Simulation summary

Task: estimate the MACE-MPA-0 (machine-learned potential) result for ZrGe2SiO8 (C2).
Answer: V/N 18.1 Å³ per atom

Q: What does PBE+U give for Ni2BO3F (Pnma, #62)?
A: The V/N is 9.9 Å³ per atom.

Task: estimate the PET-OMat-S (machine-learned potential) result for InAl2BN4 (P3m1).
Answer: V/N 10.7 Å³ per atom

Q: What does HSE06 give for ZnTe ((001) plane strained biaxially by +1.6%, remaining dimensions unchanged)?
A: The calculated smallest valence-to-conduction band gap at the same k-point is 1.761 eV.
As measured, unstrained ZnTe (cubic, F-43m) has a band gap of 2.26 eV (300 K).

Task: estimate the PBE result for Mg2Si (Fm-3m).
Answer: lowest zone-centre optic mode frequency (negative when imaginary) 256.3 cm⁻¹

Task: estimate the PET-OMat-S (machine-learned potential) result for B2 AlRu.
Answer: V/N 13.6 Å³ per atom
Measurements on it find a volume of 13.39 Å³/atom (diffraction).

Q: What does GFN1-xTB (tight binding) give for Ti (P6/mmm, #191) (+3% isotropic strain within the (10-10) plane) (remark: without LO-TO splitting)?
A: The highest phonon wavenumber at q = 0 (without LO–TO splitting) is 280 cm⁻¹.

Q: What does PBEsol give for K2SnBrClI4 (I4mm, #107)?
A: The calculated smallest valence-to-conduction band gap at the same k-point is 0.258 eV.